crystal & symmetry & functional & remark & result & expt. \\
\hline
Ge2AlTaO6 & R-3m & DFT (PBEsol) & - & hole effective mass (harmonic mean over directions) 0.650 m_0; G$_{VRH}$ 83.45 GPa; VRH Young's modulus 209.4 GPa; Poisson's ratio (Voigt–Reuss–Hill average) 0.255; longitudinal wave velocity of the polycrystalline aggregate 6.337 km/s & - \\
CoCsO$_2$ & P4/nmm & LDA+U & not the ground state; doubtful: it relaxed to a cell whose proportions differ from the given one's by over 8% & hole effective mass (harmonic mean over directions) 1.537 m_0; largest local magnetic moment (spin contribution) 2.976 μ_B & CoCsO2 (Cmce): ordered moment = 2.628 μB (for Co, 300 K, neutron powder diffraction) \\
scandium orthoaluminate & R$\bar{3}$ & SCAN & doubtful & hole effective mass (harmonic mean over directions) 2.018 m_0 & - \\
InCrLi$_2$O$_4$ & C2/m & DFT (PBEsol) & - & hole effective mass (harmonic mean over directions) 3.165 m_0; highest Gamma-point phonon wavenumber of the calculated cell 604.4 cm^-1; largest local magnetic moment (spin contribution) 2.482 μ_B & - \\
HfLi$_2$BaSe$_3$S & Cm & BEEF-vdW & - & hole effective mass (harmonic mean over directions) 0.913 m_0 & - \\
CaCu2SiTe4 & I-42m & r²SCAN+D4 & - & hole effective mass (harmonic mean over directions) 0.510 m_0 & - \\
ZnPbSSe & P6$_3$mc & r²SCAN-L & - & hole effective mass (harmonic mean over directions) 0.539 m_0 & - \\
ReLi$_2$Br$_4$Cl$_2$ & P$\bar{1}$ & rVV10 & not the ground state; doubtful & hole effective mass (harmonic mean over directions) 1.915 m_0 & - \\
BeMgSi$_2$P$_4$ & I$\bar{4}$ & HSE12 & - & hole effective mass (harmonic mean over directions) 0.363 m_0 & - \\
GaBiO$_2$S & P4mm & DFT (r2SCAN) & - & hole effective mass (harmonic mean over directions) 0.733 m_0 & - \\
Al$_3$Y$_4$N$_7$ & R3m & DFT (r2SCAN) & - & hole effective mass (harmonic mean over directions) 0.476 m_0; G$_{VRH}$ 95.97 GPa; VRH Young's modulus 247.1 GPa; elastic stiffness constant C$_{11}$ 327.4 GPa; elastic stiffness constant C$_{12}$ 147.0 GPa & - \\
ordered Rb$_{0.5}$Cs$_{0.5}$ScTe$_2$ & P$\bar{6}$m2 & DFT (LDA) & - & hole effective mass (harmonic mean over directions) 0.307 m_0; G$_{VRH}$ 21.14 GPa; VRH Young's modulus 53.15 GPa; elastic stiffness constant C$_{11}$ 59.60 GPa; elastic stiffness constant C$_{12}$ 23.16 GPa & - \\